Simulation summary

When MgHfO3 in R-3 is calculated with WC, the calculated smallest direct gap is 5.008 eV. When hexagonal lanthanum oxysulfide (+2.4% equibiaxial strain in (10-10)) is calculated with HSE06@PBE, the calculated smallest direct gap is 4.594 eV. We ran HSE06@PBE on hexagonal NaNbS₂ in P6₃/mmc (-3.6% equibiaxial strain in (10-10)) and found that its calculated smallest direct gap is 1.893 eV. When trigonal GaAl₂As₃ in P3m1 (uniaxial strain ∥ [1-100]: -0.8%) is calculated with HSE06@PBE, the calculated smallest direct gap is 1.892 eV. We ran PBEsol on tetragonal ordered InP₀.₅As₀.₅ in P-4m2 (uniaxial strain ∥ [001]: -2%) (remark: doubtful: the gap is so narrow that the bands may be crossed or inverted) and found that its calculated smallest direct gap is 0.055 eV. Experiment gives SiO2 (P42/mnm) an optical gap of 8.75 eV (single crystal, 290 K, optical absorption threshold). When tetragonal SiO₂ (silicon dioxide) in I4₁/amd is calculated with PBEsol (remark: doubtful), the calculated smallest direct gap is 6.568 eV. When CdZnS2 in P-4m2 is calculated with GW (G₀W₀@PBEsol), the calculated smallest direct gap is 2.356 eV. We ran GW (G₀W₀@PBE) on Li5TaO5 in C2/m (+1.6% uniaxial strain along [100]) and found that its calculated smallest direct gap is 5.939 eV. When cubic RbMgF₃ (rubidium magnesium fluoride) in Pm-3m (with the lattice vectors of KMgF₃) is calculated with GW (G₀W₀@PBE), the calculated smallest direct gap is 11.96 eV. We ran r²SCAN on ZrHfO4 in P21/c and found that its calculated smallest direct gap is 4.280 eV. We ran mBJ on InGaAsSb in Pmm2 (-1.5% biaxial strain in the (001) plane) and found that its calculated smallest direct gap is 0.289 eV. When trigonal ordered Ge₀.₇₅Si₀.₂₅ in P3m1 is calculated with HSEsol, the calculated smallest direct gap is 0.552 eV.